According to r²SCAN, a sheet of SnMoTe4 has a calculated band gap of 0.00 eV. According to GGA-PBEsol, Lu2ScCd9 [P-3m1] (on the lattice of Lu2ScIn9) has a density of states within about 0.4 eV of the Fermi level of 0.739 states/eV per atom. According to rev-vdW-DF2, Pt3SSe5 [P3m1, No. 156] (in the unit cell of Sn3SSe5) has a hole mass (harmonic mean over directions) of 0.815 m_e. According to GGA-PBE, TiSnS4 [Imma] (+1% uniaxial strain along [100]) has a lattice constant a of 7.050 Å, a lattice constant b of 7.432 Å, a lattice constant c of 10.34 Å, a density of 3.613 g/cm³, a mean distance to the nearest neighbour of 2.484 Å and a shortest distance from Ti to its first shell of neighbours of 2.449 Å. According to SevenNet-l3i5 (machine-learned potential), the magnesium zinc cadmium oxide MgZn3Cd2O6 [Cm, No. 8] has a volume of 13.8 Å³/atom. According to PBE+D3(BJ), trigonal Te has a bulk modulus of 36 GPa. In the lab, it shows a bulk modulus of 23.02 GPa (hexagonal). According to HSE06@PBE, Li2TaNbS6 [R3] has a calculated band gap of 1.75 eV. At the GGA-PBEsol level, a sheet of tin selenide SnSe2 (biaxial strain ε∥ = +3%) shows an electron affinity of 5.38 eV. At the LDA level, intermetallic Pt4AgLiIn2 [P4/mmm, No. 123] shows a density of states within about 0.2 eV of the Fermi level of 0.267 states/eV per atom. According to GW (G0W0@PBE), rock-salt AgBr [Fm-3m, No. 225] has a calculated band gap of 1.75 eV. As measured, it has a band gap of 2.5 eV (powder, UV-vis diffuse reflectance). According to MACE-MPA-0 (machine-learned potential), Li3Mn3SbO8 [C2/m] has a lowest optical phonon at the zone centre (negative if imaginary) of -50.65 cm⁻¹. According to PBE0@PBE, O2Si [P6_422, No. 181] (uniaxial strain ∥ [1-100]: +3%) has a calculated band gap of 8.22 eV. Experiment gives unstrained O2Si (phase not stated) a band gap of 9.0 eV (300 K).